HSE06 hybrid DFT gives molybdenum ditelluride [P6₃mc] (fixed ZrTe₂ cell) a computed band-gap energy of 0.0 eV. When unstrained MoTe2 (2H hexagonal, P63/mmc) is measured, the band gap is 0.83 eV. MACE-MPA-0 (machine-learned potential) predicts that CaLaSn₄ intermetallic [F4̄3m] has a lowest zone-center optical phonon frequency (negative if imaginary) of -29.17 cm⁻¹. DFT (PBEsol) gives the zinc titanium hydride ZnTiH₆ [Fm3̄m] a formation enthalpy of 0.4 eV per atom. HSE06 hybrid DFT predicts that VAu₄ intermetallic [C2/m] (+1.2% shear deformation between [010] and [100]) has a computed band-gap energy of 0.0 eV. DFT (PBEsol) gives the palladium silicide Pd₃Si₄ [C2/m] a cell volume per atom of 15 Å³/atom. r2SCAN meta-GGA gives the platinum tin antimonide Pt₃SnSb₂ [Cmcm] a cell volume per atom of 21 Å³/atom. DFT-LDA predicts that TiPt₂Al intermetallic [P4/mmm] (remark: doubtful: it includes the strain energy of another functional's geometry) has a formation enthalpy of -1.0 eV per atom. HISS predicts that BaGa₂Se₂Te₂ [Cccm] (remark: without LO-TO splitting) has a maximum zone-center phonon frequency (no LO-TO splitting) of 277 cm⁻¹. r2SCAN+D3(BJ) gives COSe [R3m] (+4.5% (101̄0) biaxial strain) a cell volume per atom of 25 Å³/atom. r2SCAN meta-GGA gives ZrNbSi₂As₂ [P4mm] a cell volume per atom of 17 Å³/atom. DFT (PBEsol) gives the vanadium tin oxide VSnO₄ [Pmn2₁] a bulk modulus K of 68 GPa. DFT (PBEsol) predicts that PdZn4 [Immm] (remark: without LO-TO splitting) has a maximum zone-center phonon frequency (no LO-TO splitting) of 194 cm⁻¹. r2SCAN meta-GGA predicts that the sodium gold zirconium telluride NaAu₃ZrTe₄ [Imm2] has an electron effective mass of 0.16 mₑ. HISS+SOC predicts that Ba₃GeAlSn₂ [Imm2] has a cell volume per atom of 35 Å³/atom. HSE06 hybrid DFT gives YLuC₃N₆ [Cm] a computed minimum direct band gap of 3.847 eV and an optical transition energy (median) of 8.326 eV. BEEF-vdW predicts that Fe2S3N [C2/m] (C2/m order with 50% unlike pairs) (remark: doubtful: it includes the strain energy of another functional's geometry) has a relative energy E_rel (reference: Pm ordering) of -17.42 meV atom⁻¹. r2SCAN meta-GGA gives α-manganese sulfate (+3% shear deformation between [010] and [100]) an electron effective mass of 1.66 mₑ. WC predicts that antiperovskite Ca3SnO [Pm-3m] (-1.5% uniaxial strain along [111]) has an E_strained − E_unstrained of 2.041 meV atom⁻¹ and a uniaxial stress (tension positive) of -2.009 GPa. r2SCAN+D3(BJ) gives ZrSe₂O₆ [P3̄m1] (+3% (0001) biaxial strain) (remark: doubtful) an E_strained − E_unstrained of 15.85 meV atom⁻¹. DFT (PBEsol) predicts that the calcium lanthanum niobium oxide Ca₂LaNbO₆ [P2₁/c] has an electron effective mass of 1.11 mₑ. BLYP predicts that the strontium zirconium lead oxide Sr₂ZrPbO₆ [P2₁/c] has a computed band-gap energy of 2.4 eV. HSE06 hybrid DFT gives WRh₂Al intermetallic [P4/mmm] (+2% (100) biaxial strain) a computed band-gap energy of 0.0 eV. r2SCAN meta-GGA gives Lu₃CP [Cmcm] a density of electronic states g(E) within roughly 0.2 eV on either side of the Fermi level of 0.651 states/eV per atom, an arithmetic mean of the Voigt and Reuss shear moduli of 66.94 GPa, an aggregate Young's modulus Y (VRH) of 164.1 GPa, a ν_VRH of 0.226, a v_L (polycrystal) of 4.363 km s⁻¹ and a transverse elastic wave velocity in the polycrystal of 2.598 km s⁻¹. HSEsol predicts that Sc₂Rh₄ZnIn intermetallic [R3̄m] has a computed band-gap energy of 0.0 eV. r2SCAN+D3(BJ) gives IrSF [P3m1] (remark: doubtful) an electron effective mass of 1.25 mₑ. r2SCAN+rVV10 predicts that NbZn4 [R-3m] (on the lattice of NbAu4) has a density of electronic states g(E) within roughly 0.2 eV on either side of the Fermi level of 0.592 states/eV per atom. DSH gives ScBiO4 [Cmmm] (at 2 GPa) a computed minimum direct band gap of 2.917 eV. r2SCAN meta-GGA gives CeFeSi2 [Cmcm] a cell volume per atom of 17 Å³/atom. DFT-LDA gives Co2S [Cmcm] (+4.5% shear strain between [001] and [100]) a density of electronic states g(E) within roughly 0.2 eV on either side of the Fermi level of 0.990 states/eV per atom. MACE-MPA-0 (machine-learned potential) gives Pd₂AuCoSn₄ intermetallic [P3̄m1] an arithmetic mean of the Voigt and Reuss shear moduli of 28.72 GPa, an aggregate Young's modulus Y (VRH) of 77.91 GPa, an elastic stiffness coefficient c11 of 116.0 GPa, an elastic stiffness coefficient c12 of 83.04 GPa, an elastic stiffness coefficient c13 of 67.69 GPa and an elastic stiffness coefficient c33 of 146.4 GPa. r2SCAN meta-GGA predicts that rutile vanadium dioxide [P4₂/mnm] (-1.5% uniaxial strain parallel to [110]) has a cell volume per atom of 10 Å³/atom. Experimentally, unstrained VO2 (P42/mnm) has a volume of 9.77 Å³/atom (diffraction). optPBE-vdW gives TiVRh intermetallic [P2/c] a density of electronic states g(E) within roughly 0.4 eV on either side of the Fermi level of 1.068 states/eV per atom.